tetragonal TiTaCu [P4/nmm, #129], at p = 3 GPa by SevenNet-l3i5 (machine-learned potential) → cell volume per atom 15.6 Å³/atom
orthorhombic ordered BaSe0.25Te0.75 [Pmmm, #47], at p = 3 GPa by DFT (r2SCAN) (remark: without LO-TO splitting) → highest optical phonon frequency at Γ 132 cm^-1
monoclinic Zn3Sb6Se2S [Cm, #8] by HSE06+D3(BJ) → me* 0.22 m_e
rhombohedral BaIr2Cu [R3m, #160], (0001)-plane biaxial strain: -3.6%, cell clamped out of plane by r2SCAN+SOC → D(E) averaged from about 0.2 eV below to about 0.2 eV above EF 0.909 states/eV per atom, mean Fermi velocity ⟨vF⟩ 2.809 10⁵ m/s, E(ε) − E(0) 74.38 meV atom⁻¹, average in-plane stress (tensile positive) -15.65 GPa
tetragonal Ag8Al [I4/mmm, #139], (110) biaxial strain, ε = -1.5% by DFT-PBEsol (remark: without LO-TO splitting) → highest optical phonon frequency at Γ 210 cm^-1
tetragonal Mo8Pd [I4/mmm, #139] by BLYP (remark: doubtful: it includes the strain energy of another functional's geometry) → ΔHf 0.13 eV/atom
tetragonal ordered TiIn0.5Al0.5 [I-4m2, #119] by DFT-PBEsol → D(E) averaged from about 0.2 eV below to about 0.2 eV above EF 0.527 states/eV per atom, mean Fermi velocity ⟨vF⟩ 2.536 10⁵ m/s, polycrystalline shear modulus in the Voigt-Reuss-Hill approximation 52.36 GPa, Young's modulus E in the Hill approximation 135.9 GPa, elastic stiffness coefficient c11 158.8 GPa, elastic stiffness coefficient c12 137.3 GPa
cubic Dy2CuAu [Fm-3m, #225], shear strain of +1.5% between the [110] and [001] directions by DFT-PBEsol → D(E) averaged from about 0.2 eV below to about 0.2 eV above EF 3.974 states/eV per atom, mean Fermi velocity ⟨vF⟩ 0.865 10⁵ m/s, DOS spin polarization near EF -85.83 %, highest spin magnetic moment among all atomic sites 4.655 Bohr magnetons, E(ε) − E(0) -51.82 meV atom⁻¹, shearing stress 0.372 GPa
stannite-type Cu2ZnGeS4, +0.8% axial strain in the [001] direction by DFT-PBEsol → frequency of the lowest Γ-point optical mode (negative values denote imaginary frequencies) 80.77 cm^-1
monoclinic Ba2ZnO3 [C2/c, #15] by hybrid DFT (HSE06) → calculated direct gap Eg,dir 4.424 eV
monoclinic Cu3In2AlO6 [C2/m, #12] by DFT-PBEsol → polycrystalline shear modulus in the Voigt-Reuss-Hill approximation 49.78 GPa, Young's modulus E in the Hill approximation 134.3 GPa, ν_VRH 0.350, isotropic aggregate VP 5.936 km s⁻¹, shear sound speed (polycrystalline) 2.855 km s⁻¹
monoclinic LaCN2Br [P2_1/m, #11] by DFT (r2SCAN) → calculated E_gap 3.62 eV
CsCaI3 [Cmcm], on the lattice of CsPbI3 by RS-DDH → calculated direct gap Eg,dir 5.773 eV
Zn2SiO4 [I-42d], at 9 GPa by DFT (r2SCAN) → lattice parameter a 6.861 Å, cell parameter along the c axis 6.357 Å, mass per unit volume 4.946 g/cm^3, mean NN distance 1.710 Å, smallest first-neighbour distance of silicon 1.623 Å, maximum first-shell bond length around silicon 1.623 Å [measured: Zn2SiO4 (I-42d) at ambient pressure: a = 7.007, c = 6.464 Å (diffraction structure refinement); Zn2SiO4 (willemite, R-3) at ambient pressure: density 4.04 g/cm³ (specific gravity of natural mineral)]
cubic ZnAu2Sn [Fm-3m, #225] by PET-OMat-S (machine-learned potential) → frequency of the lowest Γ-point optical mode (negative values denote imaginary frequencies) 53.70 cm^-1
tetragonal Zr2Si [I4/mcm, #140] by LDA (VWN) → D(E) averaged from about 0.4 eV below to about 0.4 eV above EF 0.608 states/eV per atom